Computed values

| crystal | space group | system | functional | result | experiment |
|---|---|---|---|---|---|
| PdFe2Co | P3m1 | - | PBE | total magnetic moment per atom 1.84 Bohr magnetons per atom | - |
| 2H-ZnS | - | ε_[1-100] = -1.5%, uniaxial | PBE | harmonic average of the effective mass of holes over crystal directions 0.462 mₑ; energy relative to the unstrained structure 1.331 meV atom⁻¹; uniaxial tensile stress (negative in compression) -1.318 GPa | unstrained ZnS (P63mc): hole mass 1.4 m_e (along c, top) |